First-principles data

Compound, Symmetry, Case, Theory, Remark, Result, expt.
Sn₃Ge₂SiN₈, C2/m, [001] axis strained uniaxially by -1%, DFT (PBEsol), -, cell parameter a 10.45 Å; b-axis length 6.033 Å; cell length c 6.033 Å; density 6.788 g/cm3; mean nearest-neighbor separation 1.982 Å; distance from nitrogen to the closest atom in its first coordination shell 1.929 Å, -
YGaN₂, P4/mmm, -, PET-MAD-S 1.6 (machine-learned potential), -, compression modulus 179 GPa, -
Ge₃Si, P-4m2, under biaxial strain of -3% in the (100) plane, DFT (r2SCAN), -, volume 21.1 Å^3/atom, -
AlSb, F-43m, under biaxial strain of +2.4% in the (111) plane, PBE+D3(BJ), -, volume 30.5 Å^3/atom, unstrained AlSb (F-43m): volume = 28.86 Å³/atom (diffraction)
Au₂In, I4/mmm, -, DFT (PBEsol), without LO-TO splitting, highest-frequency Γ mode without LO–TO splitting 151 cm^-1, -
HgMg₄Te₅, I-4, -, DFT (r2SCAN), -, directionally averaged hole effective mass (harmonic mean) 0.404 mₑ, -
Mo₄Ag, Fmmm, -, PET-MAD-S 1.6 (machine-learned potential), -, volume 16.1 Å^3/atom, -
Li₅ZrNAs₂, P4/mmm, -, DFT (PBEsol), -, volume 14.9 Å^3/atom, -